First-principles data

Ge₃N₄ (germanium nitride) in I4̄3d, neutral Fᵢ center, supercell size: 28 atoms by DFT-PBE => calculated maximum bandgap in the neighbourhood of the Fermi energy 1.696 eV, calculated E_LUMO − E_HOMO 0.000 eV
anatase hafnium oxide, neutral V(Hf) center, supercell size: 30 atoms by DFT-PBE => calculated maximum bandgap in the neighbourhood of the Fermi energy 3.750 eV, calculated E_LUMO − E_HOMO 0.487 eV [observed: undoped HfO2 (phase not stated): band gap 5.68 eV]
SnGe₄STe₄ in Cm, Bi(Te) center (site 4 of 4), 1/12 substitution by rVV10 => calculated maximum bandgap in the neighbourhood of the Fermi energy 0.454 eV, calculated E_LUMO − E_HOMO 0.000 eV
ScInN2 in P-1, neutral Sc vacancy (site 1 of 2), 24-atom cell by DFT-PBEsol (remark: doubtful: it relaxed to a cell whose proportions differ from the given one's by over 8%) => calculated maximum bandgap in the neighbourhood of the Fermi energy 1.190 eV, calculated E_LUMO − E_HOMO 0.000 eV
Mg₆S₂Se₃Te in P3m1, neutral V(Se) center (site 3 of 3), supercell size: 48 atoms by DFT-r2SCAN => calculated maximum bandgap in the neighbourhood of the Fermi energy 1.751 eV, calculated E_LUMO − E_HOMO 1.751 eV
rutile germanium dioxide, neutral V(O) center, 24-atom supercell at -2% (001) epitaxial strain by rSCAN => calculated maximum bandgap in the neighbourhood of the Fermi energy 2.672 eV, calculated E_LUMO − E_HOMO 2.672 eV [observed: undoped GeO2 (rutile, P42/mnm): band gap 4.68 eV]
Ba3Zr2O7 in I4/mmm by DFT-r2SCAN => calculated maximum bandgap in the neighbourhood of the Fermi energy 3.723 eV, calculated E_LUMO − E_HOMO 3.723 eV
CaF₂ (calcium fluoride) in Pnma, neutral V(F) center (3-fold site), supercell size: 24 atoms by DFT-r2SCAN => calculated maximum bandgap in the neighbourhood of the Fermi energy 5.781 eV, calculated E_LUMO − E_HOMO 1.165 eV [observed: undoped CaF2 (Fm-3m): band gap 12.0 eV (298 K)]
Na₄HgP₂ (sodium mercury phosphide) in R3̄m, neutral Pᵢ center, supercell size: 28 atoms by HSE06@PBE => calculated maximum bandgap in the neighbourhood of the Fermi energy 0.888 eV, calculated E_LUMO − E_HOMO 0.888 eV, cell spin magnetic moment 1 μ_B, maximum atom-resolved spin moment 0.146 μ_B
K₄Br₃Cl in Im3̄m, S(Br) center, 1/12 substitution by optB88-vdW => calculated maximum bandgap in the neighbourhood of the Fermi energy 3.568 eV, calculated E_LUMO − E_HOMO 0.000 eV
B-Ta2O5 in C2/c by DFT-r2SCAN => calculated maximum bandgap in the neighbourhood of the Fermi energy 3.605 eV, calculated E_LUMO − E_HOMO 3.605 eV [observed: Ta2O5 (Amm2): band gap 4.0 eV (powder, diffuse reflectance)]
SnSi₄C₅ in Cm by DFT-PBEsol => calculated maximum bandgap in the neighbourhood of the Fermi energy 0.948 eV, calculated E_LUMO − E_HOMO 0.948 eV